{"compound": "half-Heusler BiPdEr", "experiment": "Young's modulus = 110 GPa (half-Heusler, polycrystal, spark plasma sintered, PEM)", "method": "DFT-HSE06", "shear modulus of a randomly oriented polycrystal [GPa]": 43.9, "E_iso [GPa]": 113, "Poisson coefficient ν in the isotropic approximation": 0.288, "C11 [GPa]": 140, "C12 [GPa]": 62.7, "C13 [GPa]": 62.7}
{"compound": "scheelite calcium tungstate", "experiment": "a = 5.242, c = 11.372 Å (scheelite, 298 K, X-ray diffraction)", "method": "revTPSS", "unit-cell edge length a [Å]": 5.257, "c-axis lattice parameter [Å]": 11.341}
{"compound": "Li2In2SiSe6", "space_group": "Cc", "method": "vdW-DF-cx", "ΔEf [eV per atom]": -0.73}
{"compound": "Pd2In3 intermetallic", "space_group": "P-3m1", "method": "PET-MAD (a learned potential that was trained on r2SCAN), at its own relaxed structure and not DFT's", "mean atomic volume [Å3/atom]": 19.9}
{"compound": "Bi2Mo2O9 (bismuth molybdenum oxide)", "space_group": "P2_1/c", "method": "BLYP", "ε∞": 4.93}
{"compound": "BiTeI", "space_group": "P3m1", "method": "PBEsol, harmonic, on the crystal relaxed again in that", "NAC-corrected ω_max at Γ [cm-1]": 152}
{"compound": "TbIG (terbium iron garnet)", "experiment": "saturation moment per atom = 0.91 μB (garnet, 0 K)", "method": "DFT (LDA)", "remark": "4f moments left out", "total magnetic moment per atom [μB/atom]": 0.25}
{"compound": "BiMn2O5", "space_group": "Pbam", "method": "DFT (LDA)", "ε∞": 14.1}
{"compound": "Pb4(BO3)2(SO4)", "space_group": "P21/c", "method": "DFT-PBEsol", "ΔEf [eV per atom]": -1.70}
{"compound": "KBH4", "space_group": "P42/nmc", "experiment": "volume = 12.01 Å³/atom (diffraction)", "method": "PET-MAD (a learned potential that was trained on r2SCAN), at its own relaxed structure and not DFT's", "mean atomic volume [Å3/atom]": 11.8}
{"compound": "BiRbGeS4", "space_group": "P2_1/c", "experiment": "volume = 27.41 Å³/atom (153 K, diffraction)", "method": "AM05", "mean atomic volume [Å3/atom]": 28.0}
{"compound": "Sc5Ga3", "space_group": "P63/mcm", "method": "vdW-DF2", "mean atomic volume [Å3/atom]": 22.0}
{"compound": "hcp holmium", "experiment": "a = 3.576, c = 5.617 Å (hcp, 293 K)", "method": "LAK", "unit-cell edge length a [Å]": 3.626, "c-axis lattice parameter [Å]": 5.859}
{"compound": "powellite (calcium molybdate)", "system": "single point on the r2SCAN geometry", "experiment": "band gap = 3.87 eV (powder, optical band gap)", "method": "PBE0", "calculated energy gap [eV]": 5.66}
{"compound": "C15 Rh2Y", "experiment": "volume = 17.29 Å³/atom (diffraction)", "method": "vdW-DF3-opt2", "mean atomic volume [Å3/atom]": 17.5}
{"compound": "cubic BaSnO3", "space_group": "Pm-3m", "experiment": "Debye temperature = 522 K (ceramic, from elastic constants, 95% dense, ultrasonic pulse-echo)", "method": "HSEsol", "ΘD [K]": 529}
{"compound": "LuNiC2 (lutetium nickel carbide)", "space_group": "Amm2", "method": "r2SCAN+rVV10", "ΔEf [eV per atom]": -0.44}
{"compound": "CdCl2-type nickel chloride", "method": "DFT-PBE", "remark": "in its own antiferromagnetic order", "total magnetic moment per atom [μB/atom]": 0.00}
{"compound": "CoS2", "space_group": "Pa-3", "method": "B3LYP", "C33 [GPa]": 49.2, "C44 [GPa]": 45.3, "C66 [GPa]": 91.1}
{"compound": "thulium orthoferrite (TmFeO3)", "space_group": "Pnma", "method": "DFT-PBEsol", "remark": "4f levels left out", "calculated direct band gap [eV]": 0.32}
{"compound": "AuIn2", "space_group": "Fm-3m", "experiment": "volume = 22.91 Å³/atom (diffraction)", "method": "RPBE", "mean atomic volume [Å3/atom]": 26.0}
{"compound": "Co2VGa", "space_group": "Fm-3m", "experiment": "saturation moment per atom = 0.48 μB", "method": "DFT (LDA)", "total magnetic moment per atom [μB/atom]": 0.48}
{"compound": "Al2Mn3Si3O12", "space_group": "Ia-3d", "experiment": "a = 11.59 Å (garnet)", "method": "rev-vdW-DF2", "unit-cell edge length a [Å]": 11.664}
{"compound": "EuZn2P2 (europium zinc phosphide)", "space_group": "P-3m1", "method": "rev-vdW-DF2", "ΔEf [eV per atom]": -0.76}
{"compound": "cerium tritelluride (CeTe3)", "space_group": "Cmcm", "method": "SCAN", "remark": "in its own antiferromagnetic order", "total magnetic moment per atom [μB/atom]": 0.00}
{"compound": "rock-salt strontium selenide", "experiment": "a = 6.24 Å (NaCl type)", "method": "r2SCANh", "unit-cell edge length a [Å]": 6.268}
{"compound": "kesterite copper zinc germanium sulfide", "method": "vdW-DF3-opt2", "mean atomic volume [Å3/atom]": 18.7}
{"compound": "orthorhombic zinc silicon nitride", "space_group": "Pna2_1", "method": "LAK", "mean atomic volume [Å3/atom]": 10.5}
{"compound": "monoclinic copper(II) fluoride", "method": "vdW-DF2", "remark": "in its own antiferromagnetic order", "total magnetic moment per atom [μB/atom]": 0.00}
{"compound": "TiFe intermetallic", "space_group": "Pm-3m", "experiment": "formation enthalpy = -45 kJ/mol (at 298 K, by solution calorimetry)", "method": "MACE-MPA-0 (a learned potential that was trained on PBE), at its own relaxed structure and not DFT's", "ΔEf [eV per atom]": -0.41}
{"compound": "matlockite-type BaClF", "space_group": "P4/nmm", "method": "r2SCANh", "ΔEf [eV per atom]": -3.67}
{"compound": "tetradymite-type Sb2Te2Se", "space_group": "R-3m", "experiment": "volume = 30.32 Å³/atom (302 K, diffraction)", "method": "HSEsol", "mean atomic volume [Å3/atom]": 30.0}